Computed values

When GaAsSSe3 (space group P1) is calculated with DSH, the computed energy gap is 2.36 eV. When La2SeS3 (space group Imm2) is calculated with DFT (PBEsol), the bulk modulus B0 is 53 GPa. When Mg3HgTe4 (space group P-43m) (at a pressure of 6 GPa) is calculated with PBEsol+D3 (remark: without LO-TO splitting), the maximum zone-center phonon frequency (no LO-TO splitting) is 329 cm⁻¹. When MnGe4SSe4 (space group R3m) is calculated with DFT (PBEsol) (remark: not the ground state; without LO-TO splitting), the maximum zone-center phonon frequency (no LO-TO splitting) is 225 cm⁻¹. When Mo3TeS2Se3 (space group Cm) is calculated with r2SCAN+rVV10, the directional harmonic mean hole mass ⟨1/mh*⟩⁻¹ is 0.996 mₑ, the ω_max(Γ) of the simulation cell is 417.1 cm⁻¹ and the excess enthalpy over a mechanical mixture of Cm MoSSe and Cm MoTeSe is 1.785 meV per atom. We ran DFT-LDA on 1T-HfS2 (+1% [1-100] uniaxial strain) and found that its E(ε) − E(0) is 0.827 meV per atom and its uniaxial stress (+ tensile, − compressive) is 1.423 GPa. We ran MS-PBEl on Ti2Co3Al (space group P4/mmm) and found that its computed energy gap is 0.00 eV. When In2AlGaSe4 (space group C2) is calculated with DFT (PBEsol), the computed minimum direct energy gap is 1.150 eV. We ran HSE06 hybrid DFT on Ta (space group Im-3m) (shear strain of +4.5% between the [110] and [001] directions) and found that its DOS within ~0.2 eV of EF is 1.097 states/eV per atom and its Fermi velocity averaged over the Fermi surface is 6.922 10⁵ m/s. We ran LDA+U on CuAlBr4 (space group I-4) and found that its average volume per atom is 26.1 A^3/atom. As measured, CuAlBr4 (P-42c) has a volume of 29.04 Å³/atom (293 K, diffraction). We ran HSE06 hybrid DFT on In3Al2N5 (space group I-4m2) and found that its frequency of the lowest Γ-point optical mode (negative values denote imaginary frequencies) is 91.28 cm⁻¹. When stannite-type Cu2ZnGeSe4 (-3.6% [100] uniaxial strain) is calculated with DFT-LDA, the frequency of the lowest Γ-point optical mode (negative values denote imaginary frequencies) is 60.29 cm⁻¹. When Nb3Se (space group Pm-3n) is calculated with r2SCAN meta-GGA, the ω_max(Γ) of the simulation cell is 267.7 cm⁻¹, the ν (Hill average) is 0.299, the polycrystalline longitudinal sound velocity is 5.570 km/s, the polycrystalline shear wave velocity is 2.985 km/s and the Debye temperature derived from elastic moduli is 385.9 K. We ran HSE06 hybrid DFT on GaAl3As3Sb (space group Cm) (-0.5% biaxial strain in the (100) plane) and found that its average volume per atom is 24.2 A^3/atom. When CdGaAlSTe3 (space group P1) is calculated with DFT (PBEsol), the average ε∞ is 8.509 and the n∞ (orientational average) is 2.917. We ran EAM (force field) on Ta2TiCo9 (space group P-3m1) (remark: without LO-TO splitting) and found that its maximum zone-center phonon frequency (no LO-TO splitting) is 341 cm⁻¹. When Ir3Cu (space group Pmmm) is calculated with HSE06 hybrid DFT (remark: without LO-TO splitting), the maximum zone-center phonon frequency (no LO-TO splitting) is 233 cm⁻¹. We ran PBEsol+DMFT on MgScTi (space group P4/nmm) (on the lattice of MgScZr) and found that its largest long-lived d-shell local moment in the paramagnetic state is 0.367 μB, its maximum instantaneous local moment of a d shell is 1.729 μB and its quasiparticle mass renormalisation is 1.186. When Cu10InSn (space group C2/m) (-2.4% biaxial strain in the (010) plane, other dimensions held) is calculated with PET-MAD-S 1.6 (machine-learned potential) (remark: without LO-TO splitting), the maximum zone-center phonon frequency (no LO-TO splitting) is 258 cm⁻¹. We ran DFT-LDA on Cs2Na2OI2 (space group I4/mmm) (remark: doubtful) and found that its directional harmonic mean hole mass ⟨1/mh*⟩⁻¹ is 1.723 mₑ. We ran r2SCAN+rVV10 on Ca2Ag3La (space group P4/mmm) and found that its DOS within ~0.2 eV of EF is 0.782 states/eV per atom. When Sr4AsBiO (space group I4mm) (in the unit cell of Sr4PBiO) is calculated with r2SCAN meta-GGA (remark: without LO-TO splitting), the maximum zone-center phonon frequency (no LO-TO splitting) is 320 cm⁻¹. We ran r2SCAN meta-GGA on LuTeH (space group P-6m2) and found that its formation enthalpy is -1.20 eV/atom. We ran PBEsol on HSE06 bands + spin-orbit coupling on LiSrSb (space group P-6m2) and found that its directionally averaged electron mobility at room temperature is 43.26 cm² V⁻¹ s⁻¹, its basal-plane electron mobility at room temperature is 40.14 cm² V⁻¹ s⁻¹, its electron mobility along the c axis at room temperature is 49.48 cm² V⁻¹ s⁻¹, its directionally averaged hole mobility at room temperature is 81.51 cm² V⁻¹ s⁻¹, its hole mobility perpendicular to the c axis at room temperature is 104.6 cm² V⁻¹ s⁻¹ and its 300 K hole mobility along the crystallographic c axis is 35.37 cm² V⁻¹ s⁻¹. When Ca2TiO4 (space group I4/mmm) is calculated with DFT (PBEsol) (remark: without LO-TO splitting), the maximum zone-center phonon frequency (no LO-TO splitting) is 623 cm⁻¹. When CsHS (space group P2_1/m) is calculated with r2SCAN meta-GGA (remark: doubtful: two programs disagree under PBEsol), the frequency of the lowest Γ-point optical mode (negative values denote imaginary frequencies) is 21.67 cm⁻¹. We ran SevenNet-l3i5 (machine-learned potential) on Pt2Zn4AlSi (space group P-6m2) (remark: without LO-TO splitting) and found that its maximum zone-center phonon frequency (no LO-TO splitting) is 330 cm⁻¹. When Ga3AlBP5 (space group R3m) is calculated with TM, the CBM effective mass is 0.23 mₑ. When Cu5In (space group P-62m) is calculated with PBEsol+SOC, the DOS within ~0.2 eV of EF is 0.295 states/eV per atom. We ran MS2 on Cu2GaSi (space group P4/mmm) (remark: doubtful) and found that its Fermi velocity averaged over the Fermi surface is 8.895 10⁵ m/s. We ran r2SCAN+rVV10 on V3InC2 (space group P6_3/mmc) and found that its formation enthalpy is -0.55 eV/atom. When K2SrTa2O7 (space group I4/mmm) is calculated with r2SCAN meta-GGA, the formation enthalpy is -3.01 eV/atom.